| compound | symmetry | system | observed | theory | result |
|---|---|---|---|---|---|
| barium yttrium tantalate | C2/m | - | Ba2YTaO6 (Fm-3m): band gap = 4.6 eV (powder, diffuse reflectance) | HSE06 | calculated lowest direct bandgap 5.117 eV |
| rubidium sodium phosphide (RbNa2P) | Fm-3m | - | - | r2SCAN+D3(BJ) | calculated lowest direct bandgap 1.677 eV |
| Sr3Ag2Mg2P4 | P-3m1 | -2% biaxial strain in the (10-10) plane | - | CAM-B3LYP | calculated lowest direct bandgap 3.881 eV; strain energy 8.153 meV atom⁻¹; average in-plane stress (tensile positive) -2.691 GPa |
| BeCdSi2P4 | I-4 | on the lattice of BeZnSi2P4 | - | DD-PBE0+SOC | calculated lowest direct bandgap 1.853 eV |
| 2H-silicon carbide | P6_3mc | +2.4% biaxial strain in the (11-20) plane, other dimensions held | unstrained SiC (3C, F-43m): smallest direct gap = 6.0 eV (298 K) | HSE06 | calculated lowest direct bandgap 5.090 eV |
| silver thiophosphate | Pmn2_1 | +1% biaxial strain in the (100) plane | unstrained Ag3PS4 (Pmn21): band gap = 2.43 eV (powder, diffuse reflectance) | evGW0@r2SCAN | calculated lowest direct bandgap 2.128 eV |
| ordered Mg0.6Zn0.4Se0.4Te0.6 | R3m | - | - | DD-RSH-CAM | calculated lowest direct bandgap 2.408 eV |
| Ba3CaSe4 | P4/mmm | - | - | HSE06 | calculated lowest direct bandgap 2.774 eV |